When cubic La2ZnSi in Fm-3m, #225 is calculated with optB88-vdW, the volume per atom is 26 Å³/atom.

When hexagonal Hf4GaGeC2 in P-6m2, #187 is calculated with PET-OMat-S (machine-learned potential), the C44 is 103.7 GPa, the polycrystalline Poisson's ratio ν (Hill average) is 0.231, the isotropic aggregate V_P is 4.800 km/s, the S-wave velocity of the polycrystalline material is 2.839 km/s and the θ_D^el is 369.9 K.

When monoclinic CdHgSe2 in Cm, #8 (+1.5% biaxial strain in the (001) plane) is calculated with PBEsol+D3 (remark: doubtful: this method may have relaxed the cell to another structure than the given one; without LO-TO splitting), the highest Γ-point phonon frequency is 210 cm-1.

We ran optB88-vdW on rhombohedral AlGeSi6 in R3, #146 and found that its electronic DOS in a window of about ±0.2 eV centered on the Fermi energy is 0.225 states/eV per atom.

When rhombohedral Al2B4N5Sb in R3, #146 is calculated with DFT-PBEsol, the average electron effective mass is 1.36 m0.

We ran PET-OMAD-S (machine-learned potential) on tetragonal Au2AgIn2Sn in P-4m2, #115 and found that its C44 is 3.85 GPa, its polycrystalline Poisson's ratio ν (Hill average) is 0.452, its isotropic aggregate V_P is 2.835 km/s, its S-wave velocity of the polycrystalline material is 0.835 km/s and its θ_D^el is 100.3 K.

When tetragonal WMo2 in P4/nmm, #129 (on the lattice of TaMo2) is calculated with DFT-r2SCAN, the bulk resistivity at room temperature is 7 μΩ cm.

When NbPt in Amm2 is calculated with DFT-r2SCAN, the lowest optical phonon frequency at Γ (imaginary shown as negative) is 76.23 cm-1.

When cubic InAl3Sb4 in P-43m, #215 (at 1 GPa) is calculated with DFT-r2SCAN, the calculated smallest direct gap is 1.198 eV.

We ran PET-OMAD-S (machine-learned potential) on trigonal Cd4Hg2STe5 in P3m1, #156 (-2% biaxial strain in the (0001) plane) and found that its strain energy per atom is 5.730 meV/atom and its mean biaxial stress (tension positive) is -1.436 GPa.

When rhombohedral Fe5CoTe6 in R-3, #148 is calculated with DFT-r2SCAN, the total magnetic moment per atom is 1.4 μ_B/atom.

We ran DFT-r2SCAN on orthorhombic Mo2CoB2 in Immm, #71 and found that its length of lattice vector a is 3.155 angstrom, its cell length b is 4.538 angstrom, its lattice constant c is 7.078 angstrom, its ρ_calc is 8.930 g cm⁻³, its avg. NN distance r_NN is 2.087 angstrom and its min. B–1NN distance is 1.866 angstrom. As measured, it has a = 3.166, b = 4.568, c = 7.091 Å (powder XRD, on the paper's own axes).